Calculated properties

CoCu₂ (space group P-3m1) / EAM (force field) / softest optical mode frequency at q = 0 (negative if unstable) 94.38 cm^-1
MgSiO₃ (space group C2/m) / PBE / softest optical mode frequency at q = 0 (negative if unstable) 164.2 cm^-1 / one-third of the trace of the high-frequency dielectric tensor 3.189 [expt.: MgSiO3 (Pbca): electronic permittivity = 2.66 (along c, 60 K, polarised infrared reflectance)]
ordered TaW₀.₅Mo₁.₅ (space group Amm2) / PET-MAD-S 1.6 (machine-learned potential) / softest optical mode frequency at q = 0 (negative if unstable) 101.9 cm^-1
Cs2BrI (space group P4/mmm) / PBEsol / softest optical mode frequency at q = 0 (negative if unstable) 38.28 cm^-1
SrCuFeO₃ (space group Amm2) / MACE-MPA-0 (machine-learned potential) / softest optical mode frequency at q = 0 (negative if unstable) 79.66 cm^-1
BeSnAs₂ (space group R3m) / MACE-MPA-0+D3(BJ) (machine-learned potential) / softest optical mode frequency at q = 0 (negative if unstable) 66.17 cm^-1
Al₂CTe (space group R3m) / PBE / softest optical mode frequency at q = 0 (negative if unstable) 110.1 cm^-1
ordered W₀.₅Mo₀.₅InAs (space group C2/m) / PET-OMat-S (machine-learned potential) / softest optical mode frequency at q = 0 (negative if unstable) 57.14 cm^-1
In6Se5S (space group Cm) / PET-OMat-S+D3(BJ) (machine-learned potential) / softest optical mode frequency at q = 0 (negative if unstable) 25.64 cm^-1
Tl₂BiSbSe₄ (space group C2/m) / PET-OMat-S (machine-learned potential) / softest optical mode frequency at q = 0 (negative if unstable) 30.24 cm^-1
AuIn₂Sb₂ (space group P2/c) / PBEsol / softest optical mode frequency at q = 0 (negative if unstable) 16.26 cm^-1
Hf₂ZrS₂Se₄ (space group Cm) / SevenNet-0+D3(BJ) (machine-learned potential) / softest optical mode frequency at q = 0 (negative if unstable) 54.35 cm^-1
La2Ni2Ga3Al (space group Cmmm) / PBE / softest optical mode frequency at q = 0 (negative if unstable) 70.27 cm^-1
Hg₂ZnSeTe₂ (space group Imm2) / PET-MAD-S 1.6 (machine-learned potential) / softest optical mode frequency at q = 0 (negative if unstable) 19.76 cm^-1
ordered AlAs₀.₅Sb₀.₅ (space group P3m1) / PET-OMat-S (machine-learned potential) / softest optical mode frequency at q = 0 (negative if unstable) 58.70 cm^-1
ordered MoAs₀.₅P₀.₅ (space group Pmc2₁) / PBE / softest optical mode frequency at q = 0 (negative if unstable) 135.3 cm^-1
Li₅Bi (space group R32) / SevenNet-l3i5 (machine-learned potential) / softest optical mode frequency at q = 0 (negative if unstable) 110.2 cm^-1
VMnB₂ (space group Amm2) / PBEsol / softest optical mode frequency at q = 0 (negative if unstable) 258.0 cm^-1
Ti₃CoPd₂Ge₃ (space group Amm2) / PET-OMat-S (machine-learned potential) / softest optical mode frequency at q = 0 (negative if unstable) 61.04 cm^-1
Fe₅PtNi₄ (space group Pmmm) / PBE / softest optical mode frequency at q = 0 (negative if unstable) 48.72 cm^-1
ordered In₀.₅Ga₀.₅Se₀.₅Te₀.₅ (space group P3m1) / PBE+D3(BJ) / softest optical mode frequency at q = 0 (negative if unstable) 18.45 cm^-1
Ga₂AlAs₂Sb (space group Imm2) / PET-OMAD-S (machine-learned potential) / softest optical mode frequency at q = 0 (negative if unstable) 63.43 cm^-1
CoNiAl₂ (space group I4/mmm) / EAM (force field) / softest optical mode frequency at q = 0 (negative if unstable) 166.7 cm^-1
CaSc₂CO₂ (space group I4/mmm) / SevenNet-0 (machine-learned potential) / softest optical mode frequency at q = 0 (negative if unstable) 138.4 cm^-1
CoCu (space group P-3m1) / PBEsol / softest optical mode frequency at q = 0 (negative if unstable) 90.01 cm^-1
CdGeN2 (space group P3m1) / PBEsol / softest optical mode frequency at q = 0 (negative if unstable) 81.95 cm^-1
ordered Mg₀.₅Cd₀.₅ScV (space group Cmmm) / PET-OMat-S (machine-learned potential) / softest optical mode frequency at q = 0 (negative if unstable) 80.23 cm^-1
InGa₂Sb₃ (space group Imm2) / PET-MAD-S 1.6 (machine-learned potential) / softest optical mode frequency at q = 0 (negative if unstable) 49.98 cm^-1
ordered Si₁.₅Sn₀.₅C (space group P3m1) / PBE / softest optical mode frequency at q = 0 (negative if unstable) 81.26 cm^-1
ordered In₀.₄Ga₀.₆As (space group C2) / PBEsol / softest optical mode frequency at q = 0 (negative if unstable) 67.54 cm^-1
ordered Cd₀.₄Zn₀.₆Se₀.₈Te₀.₂ (space group Imm2) / PET-MAD-S 1.6 (machine-learned potential) / softest optical mode frequency at q = 0 (negative if unstable) 33.38 cm^-1
beta-Sn3N4 (space group P63/m) / PBEsol (remark: doubtful) / softest optical mode frequency at q = 0 (negative if unstable) 33.62 cm^-1